Formula & Symmetry & Case & Method & Remark & Calculated bandgap [eV] & experiment \\
\hline
LaScAl₂O₆ & R32 & - & HSE06 hybrid DFT & - & 5.47 & - \\
TeMoO6 & P4/mbm & - & GGA-PBE & - & 0.35 & - \\
CdIn₄As₄S & R3m & - & r2SCAN meta-GGA & doubtful: the gap is so narrow that the bands may be crossed or inverted & 0.14 & - \\
Hf₃VCN₃ & Amm2 & +3% shear strain between [010] and [001] & DFT-LDA & - & 0.00 & - \\
WMo₃SeTe₇ & P3m1 & +1.5% biaxial strain in the (0001) plane, other dimensions held & PBE0@PBE & - & 1.50 & - \\
W₂MoSi₆ & C2/m & - & BLYP & - & 0.00 & - \\
Ge₅Si₃ & P3m1 & - & GW (G0W0@PBEsol) & - & 0.79 & - \\
W₃Ag & Cmmm & at 4.5 GPa & r²SCAN+rVV10 & - & 0.00 & - \\
baddeleyite (zirconium dioxide) & - & +1.6% biaxial strain in the (010) plane, other dimensions held & PBE0@PBE & - & 6.37 & unstrained ZrO2 (P21/c): band gap = 5.3 eV \\
rutile stannic oxide & - & -1.6% biaxial strain in the (001) plane & HSE06@PBE & - & 3.03 & SnO2 (P42/mnm): band gap = 3.7 eV (n-type) \\
Sr₃HfTi₂O₉ & P4/mmm & - & GGA-PBE & - & 1.75 & - \\
TiHfCN & R3m & +3.6% uniaxial strain along [0001] & GGA-PBE & - & 0.00 & - \\
WMoS4 & P-6m2 & - & PBE+D3(BJ) & - & 0.79 & WMoS4 (alloy, P63/mmc): band gap = 1.4 eV (photoluminescence at ambient conditions) \\
Zn₂SSe & P4̄m2 & - & r²SCAN+D3(BJ) & - & 2.24 & - \\
HfZrSSe₃ & P3m1 & - & r2SCAN meta-GGA & - & 0.55 & - \\
Zr₃C₂ & P6₃/mmc & at 4 GPa & DFT-LDA & - & 0.00 & - \\
LiPN2 & I-42d & -1.5% biaxial strain in the (001) plane & HSE06@PBE & - & 5.09 & - \\
YBa₂Cu₃O₇ & Pmmm & -4.5% biaxial strain in the (010) plane & DFT-LDA & - & 0.00 & - \\
Be₃Ti & R3̄m & - & GGA-PBEsol & - & 0.00 & - \\
C₃Ge₂Si & P3m1 & - & PBE0 & - & 3.25 & - \\
Hg₂ZnSe₃ & C2 & - & r²SCAN+D3(BJ) & - & 1.33 & - \\
TaRu2IrO8 & Imm2 & at 10 GPa & PBEsol+U & - & 0.00 & - \\
hafnium triselenide & - & 2D sheet, on the lattice of HfTe3 & HSE06 hybrid DFT & - & 1.49 & - \\
AlB₅N₅P & Cm & +0.75% shear strain between [100] and [010] & DFT-LDA & - & 0.00 & - \\
Zr₃TiO₆Se₂ & Pm & at 6 GPa & RPBE & - & 0.99 & - \\
BiSbS₃ & - & 2D sheet & rSCAN & - & 1.11 & - \\
Al₄N₃F₃ & C2 & -1% biaxial strain in the (001) plane & HSE06@PBE & - & 4.34 & - \\
Cs3Sb2I9 & P-3m1 & - & GLLB-SC & - & 2.53 & band gap = 2.04 eV (2D layered, approximate) \\
CoCuSi₂ & Pmc2₁ & +1% biaxial strain in the (001) plane & GGA-PBE & - & 0.00 & - \\
Sr₂HfRuO₆ & C2/m & - & RPBE & - & 0.00 & - \\
Ga₃AlP₃As & Cm & - & r2SCAN meta-GGA & - & 1.76 & - \\
magnesium metatitanate & C2/m & - & B3LYP & - & 5.40 & MgTiO3 (R-3): band gap = 3.7 eV (298 K) \\